{"formula": "hexagonal MoSSe", "sg": "P-6m2", "xc": "GFN1-xTB (tight binding)", "remark": "doubtful: it relaxed to a cell whose proportions differ from the given one's by over 8%", "volume [A^3/atom]": 19.0}
{"formula": "orthorhombic HfTiN", "sg": "Cmmm", "case": "-1% strain applied along the [010] axis", "xc": "GGA-PBEsol", "volume [A^3/atom]": 13.5}
{"formula": "Hf2TaNbC4", "sg": "Imma", "case": "Imma order with 46% unlike pairs", "xc": "GGA-PBE", "volume [A^3/atom]": 11.8}
{"formula": "rhombohedral Sc4AlN5", "sg": "R-3m", "xc": "PET-OMAD-S (machine-learned potential)", "volume [A^3/atom]": 10.6}
{"formula": "TaRu3", "sg": "Pm-3m", "xc": "MACE-MPA-0 (machine-learned potential)", "volume [A^3/atom]": 15.0}
{"formula": "Mg2SnSiSb4", "sg": "I-4", "xc": "rev-vdW-DF2", "volume [A^3/atom]": 32.8}
{"formula": "NbWMo2S8", "sg": "Cm", "case": "at 1.5 GPa", "xc": "PBE+D3(BJ)", "volume [A^3/atom]": 17.1}
{"formula": "Rb2Hf2O5", "sg": "P4/mmm", "xc": "GGA-PBE", "volume [A^3/atom]": 16.8}
{"formula": "cubic Mo3Ag", "sg": "Pm-3m", "xc": "PET-OMat-S (machine-learned potential)", "volume [A^3/atom]": 15.9}
{"formula": "RbLaF4", "sg": "R-3m", "case": "+1.6% biaxial strain in the (0001) plane", "xc": "MACE-MPA-0+D3(BJ) (machine-learned potential)", "volume [A^3/atom]": 19.9, "experimental value": "unstrained RbLaF4 (Pnma): volume = 16.84 Å³/atom (295 K, diffraction)"}
{"formula": "hexagonal niobium(IV) carbide", "sg": "P6_3/mmc", "xc": "GGA-PBE", "volume [A^3/atom]": 11.9, "experimental value": "NbC (Fm-3m): volume = 11.16 Å³/atom (diffraction)"}
{"formula": "hexagonal boron nitride", "sg": "P-6m2", "xc": "DFT-LDA", "volume [A^3/atom]": 8.5, "experimental value": "BN (F-43m): volume = 5.91 Å³/atom (diffraction)"}
{"formula": "monoclinic ZrTi3Si4", "sg": "Pm", "xc": "GGA-PBE", "volume [A^3/atom]": 15.7}
{"formula": "Bi3AsSeTe5", "sg": "Cm", "xc": "PET-OMAD-S (machine-learned potential)", "volume [A^3/atom]": 30.9}
{"formula": "InAuAlAs3", "sg": "Cm", "xc": "GGA-PBEsol", "volume [A^3/atom]": 24.9}
{"formula": "trigonal Hf2W2AlC3", "sg": "P-3m1", "xc": "SevenNet-l3i5 (machine-learned potential)", "volume [A^3/atom]": 13.5}
{"formula": "hexagonal MgCd3", "sg": "P-6m2", "xc": "RPBE", "volume [A^3/atom]": 23.1, "experimental value": "MgCd3 (P63/mmc): volume = 21.22 Å³/atom (diffraction)"}
{"formula": "tetragonal Ca2TiTaO6", "sg": "P4/mmm", "case": "12 GPa", "xc": "GGA-PBEsol", "volume [A^3/atom]": 11.5}
{"formula": "orthorhombic In3PAs2", "sg": "Pmm2", "case": "+1% equibiaxial strain in (001)", "xc": "GGA-PBEsol", "volume [A^3/atom]": 27.4}
{"formula": "monoclinic Sn2GeP4", "sg": "P2_1/m", "xc": "GGA-PBE", "volume [A^3/atom]": 28.2}
{"formula": "hexagonal aluminium nitride", "sg": "P-6m2", "case": "3 GPa", "xc": "vdW-DF-C09", "volume [A^3/atom]": 8.9, "experimental value": "AlN (P63mc) at ambient pressure: volume = 10.43 Å³/atom (diffraction)"}
{"formula": "monoclinic In2Ga2SbBi3", "sg": "Pm", "case": "-1.2% equibiaxial strain in (001)", "xc": "MACE-MPA-0 (machine-learned potential)", "volume [A^3/atom]": 29.4}
{"formula": "trigonal WMoS2Se2", "sg": "P3m1", "xc": "GFN1-xTB (tight binding)", "volume [A^3/atom]": 18.3}
{"formula": "Cs2TaNbO6", "sg": "Pmm2", "case": "-2.4% biaxial strain in the (001) plane", "xc": "WC", "volume [A^3/atom]": 17.3}